Computed values

At the HSE06 level, MgZnO2 (P3m1) (2 + 2 superlattice) shows a bulk modulus B_0 of 135 GPa. According to PET-MAD-S 1.6 (machine-learned potential), HfAuIn (F-43m) has a bulk modulus B_0 of 118 GPa. At the PET-OMat-S (machine-learned potential) level, HfZrNi2Cu2Al2 (P3m1) (1 + 1 superlattice) shows a bulk modulus B_0 of 135 GPa. According to SevenNet-l3i5 (machine-learned potential), Fe3Ni3C2 (P312) (2 + 2 superlattice) has a bulk modulus B_0 of 209 GPa. At the PET-OMAD-S (machine-learned potential) level, CuRu4 (C2/m) shows a bulk modulus B_0 of 257 GPa. According to PET-OMAD-S (machine-learned potential), hexagonal tantalum diboride has a bulk modulus B_0 of 268 GPa. Measurements on it find a bulk modulus of 336.3 GPa (AlB2-type hexagonal, powder, equation of state from high-pressure X-ray diffraction). At the r²SCAN level, NbIrSi (F-43m) shows a bulk modulus B_0 of 219 GPa. According to MACE-MPA-0 (machine-learned potential), CeCoSiH (P4/nmm) has a bulk modulus B_0 of 95 GPa. At the r²SCAN level, TiCr2 (Fd-3m) shows a bulk modulus B_0 of 213 GPa. When TiCr2 (C14, P63/mmc) is measured, the bulk modulus is 159 GPa. According to PET-OMat-S (machine-learned potential), FeRuPt (I4mm) (remark: not the ground state) has a bulk modulus B_0 of 213 GPa. According to EAM (force field), Ni2Au (P-3m1) has a bulk modulus B_0 of 129 GPa. According to GGA-PBEsol, ordered Ba0.5Sr0.5Pb2 (P2_1/m) (2 + 2 superlattice) has a bulk modulus B_0 of 33 GPa. At the PET-OMAD-S (machine-learned potential) level, ordered ReAl0.5Ga0.5Si (P2_1/m) (2 + 2 superlattice) shows a bulk modulus B_0 of 202 GPa. At the MACE-MPA-0 (machine-learned potential) level, CoTeS (Pmn2_1) shows a bulk modulus B_0 of 98 GPa. According to PET-OMat-S (machine-learned potential), LaCoGa2Bi (P4/mmm) has a bulk modulus B_0 of 63 GPa. At the Stillinger-Weber (force field) level, HgZnS2 (Cm) shows a bulk modulus B_0 of 76 GPa.